A neutral Br vacancy in wurtzite LiBr in P63mc (36-atom cell) was studied in DFT-PBEsol, where its net spin moment of the cell equals 1 μB and its largest spin moment on one atom equals 0.022 μB.
A (11-20)-oriented surface of hexagonal CuNi in P-6m2 (8.6 Å film) was studied in optB88-vdW (remark: doubtful), where its work function equals 4.4 eV.
A (001)-oriented surface of low cristobalite (silicon dioxide) (8.6 Å film) was studied in DFT (LDA), where its mean distance to the nearest neighbour equals 1.592 Å, its distance between the film's outermost nuclei equals 7.377 Å and its shortest distance between two atoms equals 1.522 Å.
A (110)-oriented surface of CsCl-type AgMg (13.9 Å film) was studied in DFT-r2SCAN, where its calculated band gap equals 0.0 eV. In experiments on bulk AgMg (Pm-3m), the band gap is 0 eV (metallic, no gap).
orthorhombic ReMoWTiS8 in Pmm2 was studied in DFT-r2SCAN, where its density of states within about 0.4 eV of the Fermi level equals 0.162 states/eV per atom.
Within DFT-PBE, a (10-10)-oriented surface of trigonal MnCrTe2 in P-3m1 (10.6 Å film) is found to have a calculated band gap of 0.0 eV.
Within DFT-PBE, the (11-20) surface of InGaSe3 in R3c (10.2 Å film) is found to have a surface energy of 0.1 J/m2.
Within DFT-PBE, In substituting for Ga in spinel CdGa2O4 in Fd-3m (1 in 8) is found to have a calculated widest gap near the Fermi level of 1.391 eV and a calculated gap between filled and empty levels of 1.391 eV. In the lab, undoped CdGa2O4 (Fd-3m) shows a band gap of 3.5 eV (powder, diffuse reflectance).